Simulation summary

Ni2HgSn in P-3m1 by GGA-PBEsol → density of states within about 0.4 eV of the Fermi level 0.631 states/eV per atom, energy relative to the P-6m2 order 18.67 meV/atom
HfS8Sn3, two-dimensional structure by GGA-PBE → theoretical smallest direct gap 1.294 eV
GaIn3Se2Te2 in No. 156, +1% isotropic strain within the (0001) plane by PBE+D3(BJ) → energy relative to the unstrained cell 1.093 meV/atom, mean in-plane stress, positive in tension 0.668 GPa
CuZr in No. 221, uniaxial strain ε = +1% along [110] by GGA-PBEsol → volume 16.8 Å³/atom
HgS4SnZn in No. 82, uniaxial strain ε = -1.5% along [110] by HSE06@PBE → theoretical band gap 2.18 eV
SSeTe2Zn4 in No. 156 by MS2 → hole mass (harmonic mean over directions) 0.305 m_e
Cl6GeK2Sn in No. 6 by AM05 (remark: doubtful) → hole mass (harmonic mean over directions) 0.590 m_e
cubic silver tantalate by r2SCAN meta-GGA → volume 12.4 Å³/atom; vs experiment: AgTaO3 (R3c): volume 12.10 Å³/atom (diffraction)
AgCoO2 in R-3m by r2SCAN meta-GGA → density 7.963 g/cm³, mean distance to the nearest neighbour 2.078 Å, lattice constant a 2.841 Å, lattice constant c 17.79 Å, mean distance from the Ag site to its 6 nearest neighbours 2.569 Å; vs experiment: a = 2.873, c = 18.336 Å (3-layer polytype, powder)
Br2CdCsI in No. 123 by HSE06 hybrid DFT → theoretical band gap 1.35 eV
NbO7VZn2 in No. 46 by PBE+U → net moment 0.00 μB/atom
Bi2ClLuO4 in No. 123, -1% isotropic strain within the (001) plane by PBEsol+D3 → volume 15.5 Å³/atom; vs experiment: unstrained Bi2ClLuO4 (P4/mmm): volume 16.18 Å³/atom (diffraction)
CaS4Ti2 in No. 74 by r2SCAN meta-GGA (remark: doubtful: it includes the strain energy of another functional's geometry) → energy relative to the P2/m structure 148.1 meV/atom
Mg4Ga2O7 in P63/mmc by HSE06@PBE → theoretical band gap 4.10 eV
CGeSi2 in No. 156, +0.8% isotropic strain within the (11-20) plane by GGA-PBE → theoretical band gap 0.00 eV
Se3TeV2, two-dimensional structure, strained +1.2% along both in-plane axes by GGA-PBEsol (remark: doubtful) → work function 5.10 eV